Computed values

crystal, space group, system, experiment, theory, remark, volume [Å^3/atom]
Zr₃HfCN₃, Amm2, -2.4% uniaxial strain along [001], -, GGA-PBE, -, 12.1
LuCs₃Br₆, Fm-3m, at 1.5 GPa, -, GGA-PBE, -, 43.2
GeScSbS₄, I-4m2, -, -, GGA-PBE, -, 22.3
TiBr₄, C2/c, -1.2% biaxial strain in the (001) plane, unstrained TiBr4 (Pa-3): volume = 35.67 Å³/atom (diffraction), r2SCAN+D3(BJ), -, 28.7
ZrCuKS₃, Cmcm, -, -, DFT-LDA, -, 19.8
In₄Au, Ccce, -2% biaxial strain in the (010) plane, -, r2SCAN meta-GGA, -, 24.6
ScGaBi2O6, R3, -0.8% uniaxial strain along [11-20], -, GGA-PBE, -, 13.3
ordered Ga₀.₅Al₀.₅As, Cm, P3m1 order, -, GFN1-xTB (tight binding), -, 22.8
ordered Cd₀.₅Mg₀.₅S₀.₅Se₀.₅, Pmm2, -, -, GGA-PBE, -, 26.4
ordered Sn₀.₅Ge₀.₅O₂, F-43m, -, -, GGA-PBE, -, 25.4
Al₂InSc₃N₆, C2, -2% uniaxial strain along [001], -, r2SCAN meta-GGA, -, 10.5
HfZr3O8, Pm, -1.2% biaxial strain in the (001) plane, -, GGA-PBEsol, -, 11.5
AgAsS₂, R-3, -1% biaxial strain in the (0001) plane, unstrained AgAsS2 (R-3): volume = 21.44 Å³/atom (diffraction), GGA-PBEsol, -, 20.5
cubic perovskite TiBaO₃, -, -, "volume = 13.14 Å³/atom (298 K, diffraction)", rigid-ion Morse (force field), -, 12.8
ordered Ge₀.₂₅Si₀.₇₅O₂, P-4, +1% uniaxial strain along [100], -, PET-OMAD-S (machine-learned potential), -, 15.4
ordered CdS₀.₅Se₀.₅, P1, -, -, MACE-MPA-0 (machine-learned potential), -, 28.2
AgO₄I, I-42m, -1% biaxial strain in the (001) plane, unstrained AgO4I (I41/a): volume = 14.51 Å³/atom (diffraction), vdW-DF, -, 17.6
PbAl₂BaO₆, R32, at 6 GPa, -, GGA-PBE, -, 11.3
1T-TaS₂, -, at 4 GPa, TaS2 (Fmm2) at ambient pressure: volume = 35.06 Å³/atom (diffraction), r2SCAN+rVV10, -, 18.1
ordered Mo₀.₅W₀.₅O₃, P4mm, -, -, GGA-PBEsol, -, 13.9
kappa-AlFe₃C, Pm-3m, -, -, DFT-LDA, doubtful, 9.8
Ni₃CoSi₈, Cmmm, +4.5% uniaxial strain along [010], -, GFN1-xTB (tight binding), -, 14.6
Ca₂SiN₂Cl₂, C2/m, at 2 GPa, -, PET-MAD-S 1.6 (machine-learned potential), -, 19.2
Ca3ZnO4, Imm2, -, -, MACE-MPA-0 (machine-learned potential), -, 15.7
Co₂NiTe₄, Fd-3m, -, -, PET-OMat-S (machine-learned potential), -, 21.2
ilmenite-type ZnSnO3, R-3, -, -, PBEsol+D3(BJ), -, 11.3
Ti2CN, Cm, -, -, PET-OMat-S (machine-learned potential), -, 9.9
rock-salt TiC, Fm-3m, -, volume = 10.13 Å³/atom (diffraction), GGA-PBEsol, -, 9.9
In2GaP3, I-4m2, -1% biaxial strain in the (001) plane, -, GGA-PBEsol, -, 23.3
Cd₂Si₂As₃Br₃, Cm, -, -, rev-vdW-DF2, -, 23.9
Mn₄MgS₆, R-3, -1.2% biaxial strain in the (0001) plane, -, GGA-PBEsol, -, 15.0
SnPdTh, F-43m, -, -, SevenNet-l3i5 (machine-learned potential), -, 26.3